orthorhombic CsAu (caesium auride) (Cmcm) by DFT-PBEsol → volume per atom 38 Å³/atom; vs measured: CsAu (Pm-3m): volume = 38.60 Å³/atom (293 K, diffraction)
monoclinic ordered Sn₀.₅Ge₀.₅ (Cm), constrained to the AlGe lattice by DFT-HSE06 → calculated band gap Eg 0.0 eV